First-principles data

formula; space group; system; measured; theory; remark; result
monoclinic V3MoSe8; C2/m; -; -; LDA; -; "N(E) within ~0.4 eV of EF 0.678 states/eV per atom; degree of spin polarisation around EF 8.52 %; maximum site-projected spin moment 1.024 Bohr magnetons"
Mo6Al7; R-3m; +1.6% uniaxial strain along [11-20]; -; PBEsol; -; "N(E) within ~0.4 eV of EF 0.569 states/eV per atom; ΔE vs. the undeformed cell 3.155 meV per atom; uniaxial stress σ (positive in tension) 4.326 GPa"
trigonal NbGe2Sb; P3m1; -; -; r2SCAN+rVV10; -; N(E) within ~0.4 eV of EF 0.472 states/eV per atom
LiCdC12; P6/mmm; -; -; LDA; -; N(E) within ~0.4 eV of EF 0.137 states/eV per atom
GaB5N3P3; P3m1; -; -; LDA; -; N(E) within ~0.4 eV of EF 0.100 states/eV per atom
monoclinic Mo3Ti3Si5; Cm; -; -; PBE; -; N(E) within ~0.4 eV of EF 0.656 states/eV per atom
trigonal ordered Sn0.875Si0.125C; P3m1; -; -; optB88-vdW; doubtful; N(E) within ~0.4 eV of EF 0.195 states/eV per atom
monoclinic Ni7CoGe4Si4; Pm; -; -; r2SCAN; -; N(E) within ~0.4 eV of EF 0.285 states/eV per atom
hexagonal Zn5Ag5Sr2; P6mm; +1.5% (0001) biaxial strain; -; RPBE; doubtful; N(E) within ~0.4 eV of EF 0.465 states/eV per atom
orthorhombic RbC8; Fddd; +1.2% uniaxial deformation along [010]; -; revPBE+D3(BJ); doubtful; N(E) within ~0.4 eV of EF 0.185 states/eV per atom
Mo5B2Si; I4/mcm; -; -; WC; -; N(E) within ~0.4 eV of EF 0.629 states/eV per atom
Fe7CoMnNi5; P4mm; -; -; r2SCAN; -; "N(E) within ~0.4 eV of EF 0.651 states/eV per atom; degree of spin polarisation around EF -41.11 %; maximum site-projected spin moment 2.936 Bohr magnetons"
rhombohedral CdAu3MnBe3; R3; -; -; r2SCAN; -; "N(E) within ~0.4 eV of EF 0.257 states/eV per atom; maximum site-projected spin moment 3.936 Bohr magnetons"
HfTiSi3Ge; Cm; -; -; revTPSS; -; N(E) within ~0.4 eV of EF 0.309 states/eV per atom
W2Re2S7Se; Pm; -; -; LDA; -; N(E) within ~0.4 eV of EF 0.394 states/eV per atom
tetragonal MnCuSb; I-4m2; -; MnCuSb (cubic half-Heusler, F-43m): ordered moment = 3.95 μB (for Mn); PBEsol; -; "N(E) within ~0.4 eV of EF 0.402 states/eV per atom; maximum site-projected spin moment 3.728 Bohr magnetons"
Ru2CoNiSi8; P4mm; at 12 GPa; -; PBE; -; N(E) within ~0.4 eV of EF 0.379 states/eV per atom
Ga-I; -; -; -; PBE; -; N(E) within ~0.4 eV of EF 0.217 states/eV per atom
In5GaSb6; C2/m; at 0.5 GPa; -; PBEsol; -; N(E) within ~0.4 eV of EF 0.540 states/eV per atom
trigonal ZnAg2GeH8; P3m1; -; -; PBE; -; N(E) within ~0.4 eV of EF 0.110 states/eV per atom
NbTiSi4; C2/m; -; -; LDA; -; N(E) within ~0.4 eV of EF 0.392 states/eV per atom
trigonal Co9WTaTi; P3m1; -1.2% uniaxial deformation along [0001]; -; revTPSS; -; N(E) within ~0.4 eV of EF 0.919 states/eV per atom
monoclinic ordered W0.5Mo0.5N; Cc; +1% (010) biaxial strain; -; r2SCAN; -; "N(E) within ~0.4 eV of EF 0.323 states/eV per atom; ΔE vs. the undeformed cell 4.353 meV per atom; average in-plane normal stress (+ tensile, − compressive) 6.960 GPa"
tetragonal VBe12; I4/mmm; -; -; PBE; -; "N(E) within ~0.4 eV of EF 0.226 states/eV per atom; degree of spin polarisation around EF 0.19 %; maximum site-projected spin moment 0.408 Bohr magnetons"